{"formula": "anti-B-sesquioxide-type trimagnesium dinitride", "case": "V_{Mg}⁰ center (site 4 of 5), 45-atom cell, Mg-rich", "xc": "DFT-HSE06", "remark": "doubtful: it includes the strain energy of another functional's geometry", "formation energy [eV]": 5.31}
{"formula": "Si2Se", "case": "V_{Si}⁰ center (next to 4 Si) in a sheet, 24-atom cell, Se-rich", "xc": "DFT-PBEsol", "formation energy [eV]": 1.80}
{"formula": "TaMo3Se6Te2", "sg": "P-6m2", "xc": "optB88-vdW", "remark": "doubtful: it includes the strain energy of another functional's geometry", "formation energy [eV/atom]": -0.53}
{"formula": "Y4Ga3Al", "sg": "Pmm2", "case": "neutral Al interstitial, 32-atom cell", "xc": "DFT-r2SCAN", "remark": "doubtful: a label or description may not fit the structure that was computed", "largest shift of a host atom [Å]": 2.735}
{"formula": "In2AlN3", "sg": "R3", "case": "C_{N} center (site 2 of 4), 1 in 24", "xc": "DFT-PBEsol", "substitution energy [eV]": 3.77}
{"formula": "nickel(II) metavanadate", "sg": "Amm2", "case": "W_{V} center (7-fold site), 1 in 8", "xc": "DFT-PBEsol", "net spin moment of the cell [μB]": 7, "largest spin moment on one atom [μB]": 1.455}
{"formula": "LuCu2Si2", "sg": "I4/mmm", "xc": "rev-vdW-DF2", "density of states within about 0.2 eV of the Fermi level [states/eV per atom]": 0.207}
{"formula": "MgAgAs-type ErNiSb", "xc": "DFT-PBEsol", "formation energy [eV/atom]": -0.85}
{"formula": "MoFe2Co2", "sg": "P-1", "xc": "SOGGA", "remark": "doubtful: it includes the strain energy of another functional's geometry", "energy of mixing from MoFe4 and MoCo4 in the I4/m structure [meV/atom]": 73.31}
{"formula": "TaW4S8Se2", "sg": "Cm", "case": "sheet, 2 layers", "xc": "HISS", "calculated band gap [eV]": 0.00}
{"formula": "Ca3In12Sn", "sg": "P4/mmm", "xc": "optB88-vdW", "density of states within about 0.4 eV of the Fermi level [states/eV per atom]": 0.493}
{"formula": "FeCo5Ga2", "sg": "I4/mmm", "case": "Li substituting for Ga, 1 in 8", "xc": "DFT-r2SCAN", "lattice constant a [Å]": 4.029, "lattice constant c [Å]": 11.34, "mean distance from the doped site to its 8 nearest neighbours [Å]": 2.517, "change in volume per atom [%]": -0.652}
{"formula": "WMoSTe3", "sg": "Cm", "case": "I_{Te} center (site 1 of 3), 1 in 12", "xc": "GAM", "remark": "doubtful", "net spin moment of the cell [μB]": 0.111, "largest spin moment on one atom [μB]": 0.104}
{"formula": "CaAg2Ge2", "sg": "Fmmm", "measured": "CaAg2Ge2 (I4/mmm): volume = 20.49 Å³/atom (diffraction)", "xc": "DFT-PBEsol", "volume [Å³/atom]": 19.9}
{"formula": "SnGeSb4Te8", "sg": "Pm", "case": "neutral Te vacancy (site 2 of 8), 28-atom cell", "xc": "DFT-r2SCAN", "calculated gap between filled and empty levels [eV]": 0.106}
{"formula": "LiMnIrO6", "sg": "P312", "xc": "r2SCAN+rVV10", "remark": "doubtful: the run may have ended in a false, metastable or unconverged electronic or spin state", "density of states within about 0.2 eV of the Fermi level [states/eV per atom]": 0.505, "spin polarisation near the Fermi level [%]": 67.20, "largest spin moment on one atom [μB]": 2.526}
{"formula": "NbO", "sg": "Pm-3m", "case": "(110) surface, 3.9 Å film", "xc": "optB88-vdW", "density of states within about 0.2 eV of the Fermi level [states/eV per atom]": 0.847}
{"formula": "Si3CGe2", "sg": "C2221", "case": "C_{Si}⁰ center (next to 1 C), 24-atom cell", "xc": "DFT (LDA)", "calculated widest gap near the Fermi level [eV]": 0.239, "calculated gap between filled and empty levels [eV]": 0.239}
{"formula": "AlB2-type VB2", "sg": "P6/mmm", "case": "(10-11) surface, 15.6 Å film", "measured": "bulk VB2 (P6/mmm): band gap = 0 eV (a metal, no gap)", "xc": "DFT-HSE06", "calculated band gap [eV]": 0.00}
{"formula": "CsRbMgCdSb2", "sg": "Pmm2", "xc": "DFT-HSE06", "calculated band gap [eV]": 0.78}
{"formula": "W5Cr(110) surface", "sg": "C2/m", "case": "8.9 Å film", "xc": "MS-B86bl", "remark": "doubtful: it includes the strain energy of another functional's geometry", "surface energy [J/m2]": 3.97}
{"formula": "Sc2GeO5", "sg": "C2/c", "xc": "OFR2", "remark": "doubtful: it includes the strain energy of another functional's geometry", "formation energy [eV/atom]": -2.96}
{"formula": "NiAuIn4", "sg": "P4/mmm", "xc": "AM05", "density of states within about 0.2 eV of the Fermi level [states/eV per atom]": 0.369}
{"formula": "Zr3InC", "sg": "C2/m", "xc": "SG4", "remark": "doubtful: it includes the strain energy of another functional's geometry", "formation energy [eV/atom]": -0.57}